DFT results

[PBEsol] BeO (P42/mnm): volume = 7.2 Å^3/atom; vs lab value: volume = 6.97 Å³/atom (diffraction)
[PBE] O2V(R): volume = 10.0 Å^3/atom; vs lab value: volume = 9.77 Å³/atom (diffraction)
[PBE] rhombohedral AlBiO3: volume = 11.5 Å^3/atom
[PET-OMAD-S (machine-learned potential)] GeSi8Sn (P1, #1): volume = 21.4 Å^3/atom
[LDA] 3R-MoTe2 (R3m, #160): volume = 24.9 Å^3/atom; vs lab value: MoTe2 (P63/mmc): volume = 24.96 Å³/atom (diffraction)
[PET-OMAD-S+D3(BJ) (machine-learned potential)] ilmenite-type MgO3Sn: volume = 11.1 Å^3/atom
[PBE] Al4OsRu (C2/m, #12): volume = 14.1 Å^3/atom
[MACE-MPA-0 (machine-learned potential)] Al2LuO6Y (R32, #155): volume = 10.2 Å^3/atom
[PBE] Al2Ga (C2/m, #12): volume = 17.2 Å^3/atom
[r²SCAN] HfO4V (Pc, #7): volume = 10.5 Å^3/atom
[r²SCAN] Au2O3 (Fdd2, #43): volume = 13.3 Å^3/atom; vs lab value: volume = 12.95 Å³/atom (diffraction)
[PET-OMAD-S (machine-learned potential)] AgCa2Ge (Amm2, #38): volume = 24.9 Å^3/atom
[PBE] WGeSi (C2/m): volume = 14.6 Å^3/atom
[PET-MAD-S 1.6+D3(BJ) (machine-learned potential)] B3InN2P2 (P21/m, #11): volume = 14.0 Å^3/atom
[MACE-MPA-0 (machine-learned potential)] LaLuNa2O4 (I-4m2, #119): volume = 14.8 Å^3/atom
[PBEsol] AuNa (Pm-3m, #221): volume = 20.2 Å^3/atom